Crystal & Symmetry & System & Functional & Remark & Result & experiment \\
\hline
Sc3MnPd4 & P4/mmm & - & r²SCAN & - & net spin moment 0.45 μB/atom & - \\
alpha-PbO$_2$ & Pbcn, orthorhombic & pressurized to 8 GPa & r2SCAN0 & - & computed minimum direct band gap 1.421 eV & - \\
CaCoF5 & C2/m & -2% biaxial strain in the (001) plane & GGA-PBEsol & - & largest on-site spin moment 3.031 μB; E$_{strained}$ − E$_{unstrained}$ 9.654 meV/atom; direction-averaged in-plane stress σ$_{ip}$ (positive for tension) -4.916 GPa & - \\
Pd2Pt6In & Imm2 & - & r2SCAN+SOC & - & near-Fermi-level density of states (DOS, window half-width ≈ 0.2 eV) 0.968 states/eV per atom & - \\
NiPtO$_4$ & P$\bar{3}$m1, trigonal & ε_[0001] = -1%, uniaxial & rVV10 & doubtful: the gap is so narrow that the bands may be inverted & m$_h$* (harmonic average over directions) 2.269 m_0 & - \\
tetragonal Cu3RhTiHf & #99 & using the HfTiRhAu3 cell parameters & r²SCAN & - & near-Fermi-level density of states (DOS, window half-width ≈ 0.2 eV) 0.483 states/eV per atom; spin polarisation near the Fermi level 10.15 %; largest on-site spin moment 0.473 μB & - \\
Cd$_3$MnTe$_4$ & R3m, rhombohedral & ferromagnetic (10$\bar{1}$0) sheets with alternating magnetization & Hartree-Fock & - & largest on-site spin moment 4.741 μB & - \\
MnFe$_2$Sn & P4/mmm, tetragonal & - & SevenNet-0 (machine-learned potential) & doubtful: it relaxed to a cell whose proportions differ from the given one's by over 8% & V/N 13.8 Å³/atom & - \\
HfNAt & Pmmn & - & r2SCAN+D3(BJ) & - & m$_h$* (harmonic average over directions) 0.291 m_0; G$_{VRH}$ 29.71 GPa; Young's modulus (Voigt–Reuss–Hill average) 72.84 GPa; Poisson's ratio (Voigt–Reuss–Hill average) 0.226 & - \\
GeZnSi2O6 & No. 156 & - & r²SCAN & - & V/N 10.2 Å³/atom & - \\
Ba2AuO2F & R-3m & - & GGA-PBEsol & - & bulk modulus K 47 GPa & - \\
Sc2ZrTiCo4 & P4/mmm & +3.6% biaxial strain in the (100) plane & MACE-MPA-0 (machine-learned potential) & - & V/N 15.4 Å³/atom & - \\
TaPdHg2 & P4/mmm & on the lattice of ZrPdHg2 & r²SCAN & - & computed band-gap energy 0.00 eV & - \\
CO2 & Pa-3 & at 1.5 GPa & rev-vdW-DF2 & doubtful & m$_h$* (harmonic average over directions) 3.847 m_0 & - \\
Pt$_3$S$_2$Te$_2$Se$_2$ & - & isolated sheet, ε$_{biax}$ = +1% in plane & GGA-PBEsol & - & ionisation energy 5.26 eV & - \\
Ba$_2$YAuO$_6$ & Fm$\bar{3}$m, cubic & - & r²SCAN & - & computed band-gap energy 2.14 eV & - \\
WS2 & Pa-3 & - & r2SCAN+rVV10 & - & mass density 8.075 g/cm³; mean NN distance 2.416 Å; lattice parameter along the a axis 5.886 Å; minimum pair distance r$_{min}$ around W sites 2.416 Å & WS2 (C7, P63/mmc): density 7.5 g/cm³ \\
Ti2V2C3 & R3m & +2% biaxial strain in the (0001) plane & r²SCAN & - & V/N 10.9 Å³/atom & - \\
BaCuSeO$_6$ & P312, trigonal & - & PBEsol+DMFT & - & largest persistent d-electron local moment in the paramagnet 0.215 μB; largest instantaneous d-electron local moment 0.964 μB; quasiparticle mass renormalization 1.224 & - \\
YGa & Cmcm, orthorhombic & ε_[100] = +1%, uniaxial & HSE & - & V/N 24.2 Å³/atom & unstrained YGa (Cmcm): volume 23.79 Å³/atom (diffraction) \\
NaCaInF$_6$ & P3, trigonal & - & GGA-PBEsol & - & computed minimum direct band gap 4.552 eV & - \\
ordered Ta$_{0.5}$Nb$_{0.5}$As & Pc, monoclinic & - & PET-MAD-S 1.6 (machine-learned potential) & - & V/N 17.5 Å³/atom & - \\
KReBr6 & R-3 & - & SCAN & - & net spin moment 0.25 μB/atom & - \\
CuSbSeTe & R$\bar{3}$m, rhombohedral & - & rSCAN & - & computed band-gap energy 0.51 eV & - \\
Sr$_2$Cu$_2$Cr$_2$TeS$_5$ & Pm, monoclinic & - & WC & - & largest on-site spin moment 3.180 μB & - \\
EuCuTeF & P4/nmm & - & r²SCAN & - & V/N 20.2 Å³/atom & - \\
C6H14AuN4O12 & P-1 & - & HSE06+D3(BJ) & - & near-Fermi-level density of states (DOS, window half-width ≈ 0.4 eV) 0.076 states/eV per atom & - \\
Hg$_2$Cd$_2$S$_3$Se & Pmm2, orthorhombic & - & GGA-PBEsol & without LO-TO splitting & highest optical phonon frequency at Γ 278 1/cm & - \\
InYZn & P-62m & - & mBEEF & - & near-Fermi-level density of states (DOS, window half-width ≈ 0.2 eV) 0.403 states/eV per atom & - \\
PtI$_2$Br & C2/c, monoclinic & under biaxial strain of +2% in the (001) plane & DFT-LDA & doubtful: the gap is so narrow that the bands may be crossed or inverted & computed minimum direct band gap 0.037 eV & - \\
SrNi$_3$B & Imma, orthorhombic & - & MACE-MPA-0 (machine-learned potential) & - & lowest ω$_{opt}$(Γ) (< 0 if imaginary) 94.79 1/cm & - \\
TlSbSe & Cm, monoclinic & - & r2SCAN+rVV10 & - & formation energy from the elements -0.21 eV/atom & - \\